Calculated properties

Task: estimate the HSEsol result for a (100)-oriented surface of tetragonal CCOC (Ca$_2$CuO$_2$Cl$_2$) (#139) (film thickness 3.8 Å).
Answer: density of states N(E) averaged over approximately E$_F$ ± 0.2 eV 0.121 states/eV per atom

Task: estimate the PET-OMat-S (machine-learned potential) result for monoclinic NiPdPt$_2$Sn$_2$ (#6).
Answer: volume 17.1 A^3/atom

Task: estimate the MACE-MPA-0 (machine-learned potential) result for tetragonal VIr$_8$ (#139).
Answer: K$_0$ 395 GPa

Task: estimate the hybrid DFT (HSE06) result for the $\mathrm{V_{Ir}}^{0}$ defect (12-fold site) in hexagonal CrIr$_2$ (#189) (in the chromium-rich limit, using a cell of 27 atoms) (remark: doubtful: it includes the strain energy of another functional's geometry).
Answer: ΔE$_f$ 2.67 eV

Q: What does r2SCAN+D3(BJ) give for a sheet of rhombohedral LaH$_2$Cl (#166) (thickness of 3 layers)?
A: The electron effective mass m* is 1.74 mₑ.

Task: estimate the DFT (r2SCAN) result for 2H-gallium(III) phosphide.
Answer: calculated widest DOS gap near the Fermi level E$_F$ 1.740 eV and calculated E$_{gap}$ (HOMO-LUMO) 1.740 eV
As measured, GaP (wurtzite, P63mc) has a band gap of 2.13 eV (nanostructure, 4 K).

Q: What does HISS+SOC give for Cs2CaSe2 (Ibam)?
A: The electron effective mass m* is 0.32 mₑ.

Q: What does DFT (LDA) give for a (010)-oriented surface of orthorhombic Ga$_5$Ge (#65) (film thickness 11.9 Å)?
A: The γ$_{surf}$ is 0.72 J m⁻².